ZnSe (R3m, rhombohedral) (on the lattice of ZnS) was studied in PBEsol, where its calculated E_g (direct) equals 1.896 eV. Experimentally, unstrained ZnSe (F-43m) has a band gap of 2.67 eV (300 K, direct).
Within GFN1-xTB (tight binding), h-BN (at 4 GPa) is found to have a calculated E_g (direct) of 2.610 eV. Measurements on BN (hexagonal (h-BN), P63/mmc) find a smallest direct gap of 6.45 eV (film, doped, 300 K, photocurrent excitation spectroscopy).